Simulation summary

| compound | symmetry | case | measured | functional | remark | result |
|---|---|---|---|---|---|---|
| magnesium gallium selenide (MgGa2Se4) | R-3m, rhombohedral | - | - | PET-OMat-S+D3(BJ) (machine-learned potential) | - | C44 3.81 GPa; Hill-averaged Poisson ratio 0.325 |
| Ca2MgS3 | Immm, orthorhombic | - | - | r²SCAN | - | one-third of the trace of the high-frequency dielectric tensor 4.740; n_∞ (orientational average) 2.177 |
| Mg2Cd2Hg2Te3S3 | C2, monoclinic | - | - | PET-MAD-S 1.6 (machine-learned potential) | - | V/N 29.3 A^3/atom |
| Al5BN6 | P31m, trigonal | +3% uniaxial deformation along [0001] | - | r²SCAN | - | elastic strain energy 10.01 meV/atom; uniaxial stress (+ tensile, − compressive) 11.58 GPa |
| TiNbMoCu5 | P4/mmm, tetragonal | - | - | PBEsol | - | density of states within about 0.2 eV of the Fermi energy 0.850 states/eV per atom; isotropic shear modulus μ (Hill approximation) 62.74 GPa; Young's modulus (Voigt–Reuss–Hill average) 168.7 GPa; C11 229.5 GPa; C12 162.9 GPa; C13 154.2 GPa |
| Ba2AsTaO6 | Fm-3m | - | - | PBEsol | - | hole effective mass (harmonic mean over directions) 0.329 m_e; isotropic shear modulus μ (Hill approximation) 76.02 GPa; Young's modulus (Voigt–Reuss–Hill average) 195.5 GPa; Hill-averaged Poisson ratio 0.286; longitudinal sound velocity v_l (polycrystalline) 5.849 km s⁻¹ |
| GePb2 | P3m1 | - | - | SCAN+rVV10 | doubtful: it includes the strain energy of another functional's geometry | enthalpy of formation 0.21 eV/atom |
| MgSn2 | C2/c, monoclinic | - | - | N12 | - | density of states within about 0.2 eV of the Fermi energy 0.462 states/eV per atom |
| CuGeAsTe | R3m, rhombohedral | keeping the CuSiAsTe lattice | - | PBEsol | - | lowest zone-center optical phonon frequency (negative if imaginary) 40.27 cm^-1 |
| Sr2Au2BiSb | P-4m2 | - | - | PBEsol | - | density of states within about 0.4 eV of the Fermi energy 0.129 states/eV per atom; max. Γ phonon freq. (computed cell) 149.5 cm^-1; excess enthalpy over a mechanical mixture of F-43m SrAuBi and F-43m SrAuSb 1.711 meV/atom |
| monoclinic NiP2 | C2/c | +1.5% biaxial strain in the (010) plane | - | PBEsol | - | elastic strain energy 5.129 meV/atom; mean in-plane normal stress in the tension-positive convention 3.869 GPa |
| c-boron phosphide | - | -2% uniaxial deformation along [110] | unstrained BP (zinc blende, F-43m): highest zone-centre phonon = 794 cm⁻¹ (300 K, Raman scattering) | r²SCAN+D3(BJ)-ATM | without LO-TO splitting | highest-frequency Γ mode without LO–TO splitting 850 cm^-1 |
| GaAl3As3Sb | R3m | - | - | GFN1-xTB (tight binding) | - | C44 23.86 GPa; max. Γ phonon freq. (computed cell) 344.5 cm^-1; Hill-averaged Poisson ratio 0.305; theoretical Vickers hardness (H_v, empirical model) 3.727 GPa; longitudinal sound velocity v_l (polycrystalline) 4.444 km s⁻¹; polycrystalline transverse sound velocity 2.354 km s⁻¹ |
| ScZrRuCo | F-43m, cubic | - | - | PET-OMat-S (machine-learned potential) | - | enthalpy of formation -0.50 eV/atom |
| PtPd6Au | Fm-3m, cubic | - | - | HSE06 | - | lowest zone-center optical phonon frequency (negative if imaginary) 88.93 cm^-1 |
| CsMg2Cd2Bi3 | P4mm, tetragonal | - | - | PBEsol | without LO-TO splitting | highest-frequency Γ mode without LO–TO splitting 229 cm^-1 |